Calculated properties

formula  space group  expt.  theory  remark  formation energy [eV/atom]
Co2RuSi6  P-3m1  -  MS2  doubtful: it includes the strain energy of another functional's geometry  -0.23
MnAgSrAs2  I-4m2  -  PBEsol  -  -0.47
Cd3MgS3Se  R3m  -  PBE  -  -0.82
VNbO4  P-421m  -  PBE  -  -2.51
Ag2CrO4  Cmcm  Ag2CrO4 (Pnma): formation enthalpy -731.5 kJ/mol (298 K, Barin's thermochemical tables)  r2SCAN  -  -1.12
Sn2PbC3  P3m1  -  PBEsol  -  1.00
Al2Ni2FeLu12  I4/mmm  -  PBE  -  -0.24
AgLiTa2O6  Cmmm  -  PBEsol  doubtful: it includes the strain energy of another functional's geometry  -2.51
AgCu3Mg2  R-3m  -  LDA  -  -0.12
Cu2ZnSnS4  I-42m  Cu2ZnSnS4 (I-4): formation enthalpy -468 kJ/mol, or -0.606 eV per atom (at 298 K, by reaction calorimetry from simple sulphides)  PBE+D3  -  -0.54
RuTiSr2O6  P4/mmm  -  vdW-DF-cx  -  -2.90
AgSnCu2  P-6m2  -  RPBE  -  0.17
AlBiO3  R3m  -  rSCAN  -  -1.86
Cr6ZrSi6  P6/mmm  -  PBE  -  -0.40
VZrN2  P-6m2  -  PBE  -  -1.22
clausthalite (lead selenide)  -  formation enthalpy -102.9 kJ/mol (298 K)  rev-vdW-DF2  -  -0.57
Pb7S4Se3  R3m  -  AM05  -  -0.52
PdSrO2  P4/mmm  -  MACE-MPA-0 (machine-learned potential)  -  -1.72
Fe4B3  C2/c  -  SevenNet-0 (machine-learned potential)  -  -0.37
Re2Sn2SeTe7  P3m1  -  PBEsol  doubtful: it includes the strain energy of another functional's geometry  0.18
Ti2ZrPb3O9  Pm  -  PBEsol  -  -2.46
PbSnCs2Br3Cl3  Pmmm  -  MACE-MPA-0 (machine-learned potential)  -  -1.51
AlGa2InAs4  Pm  -  PBE  -  -0.34
4H-ZnS  P63mc  ZnS (zincblende, F-43m): formation enthalpy -1.068 eV/atom (298.15 K)  LAK  doubtful: it includes the strain energy of another functional's geometry  -1.10
Cu2Ni  Fm-3m  -  PBEsol  -  0.50
TiWO5  I4mm  -  PBEsol  -  -2.40
ScAlN2  R-3m  -  PBEsol  -  -1.88
In5P3As2  I-4m2  -  PET-OMat-S (machine-learned potential)  -  -0.23
Zr2HfSe6  Immm  -  LDA  -  -1.04
Nb3HfN4  R-3m  -  r2SCAN  doubtful: it includes the strain energy of another functional's geometry  -1.37
PbBaAsI  Pmm2  -  PET-OMAD-S (machine-learned potential)  -  -0.66
In8Sb5As3  Pm  -  LDA  -  -0.12